compound & space group & case & method & mean atomic volume [Å^3/atom] & observed \\
\hline
Ag$_{4}$S$_{3}$O$_{3}$ & No. 1 & +2% biaxial strain in the (100) plane & DFT-PBEsol & 16.2 & - \\
NiSnF$_{6}$ & No. 148 & at 2.5 GPa & DFT-PBEsol & 12.1 & NiSnF6 (R-3) at ambient pressure: volume 13.18 Å³/atom (diffraction) \\
Ca$_{3}$ZnO$_{4}$ & No. 221 & - & DFT-PBEsol & 12.7 & - \\
SrS$_{3}$ & No. 41 & - & DFT-PBEsol & 23.9 & - \\
ScIr$_{2}$Ga & No. 225 & - & DFT-PBEsol & 14.8 & - \\
LaPdZnGa$_{2}$ & No. 119 & - & DFT-r2SCAN & 19.6 & - \\
K$_{3}$Ta$_{2}$AsO$_{9}$ & No. 164 & - & r2SCAN+D3(BJ)-ATM & 11.7 & - \\
Nowotny–Juza LiZnN & - & - & PBEsol+D3 & 9.4 & volume 9.67 Å³/atom (diffraction) \\
CsAgPo & P4/nmm & +2% biaxial strain in the (001) plane & PET-MAD-S 1.6 (machine-learned potential) & 38.8 & - \\
Cs2SeCl4Br2 & I4/mmm & +3% biaxial strain in the (001) plane & DFT-r2SCAN & 33.7 & - \\
MgAg2SiSe4 & I-42m & -1.5% uniaxial strain along [001] & DFT-PBEsol & 24.5 & - \\
CaLaIrNi & No. 38 & - & DFT-r2SCAN & 23.0 & - \\